DFT results

potassium tantalum oxide (KTaO₃) [Amm2, No. 38] | PW91 | mean atomic volume: 13.1 Å3/atom [expt.: KTaO3 (Pm-3m): volume = 12.69 Å³/atom (298 K, diffraction)]
InGa₃S₄ (indium gallium sulfide) [P3m1, No. 156], As-on-S substitution (site 2 of 4), substituted fraction x = 1/16 | PBE+D3(BJ) | unit cell dimension a: 3.663 angstrom | unit-cell parameter c: 15.79 angstrom | mean distance between the dopant and its 3 nearest neighbours: 2.630 angstrom | atomic volume change ΔΩ/Ω_0: 0.160 %
WMoSTe₃ [Pm, No. 6] | rev-vdW-DF2 | mean atomic volume: 23.7 Å3/atom
α-cadmium(II) sulfate(100) surface [Pmn2₁, No. 31], 9.9 Å thick | DFT-PBE | EA: 4.84 eV